DFT results

| Formula | Symmetry | Functional | Result | expt. |
|---|---|---|---|---|
| tetragonal beryllium zinc sulfide BeZnS2 | P-4m2 | DFT-PBEsol | E_form -0.94 eV/atom | - |
| cubic intermetallic NaAu2 | Fd-3m | PET-OMAD-S (machine-learned potential) | volume 19.7 Å^3/atom | volume 20.16 Å³/atom (diffraction) |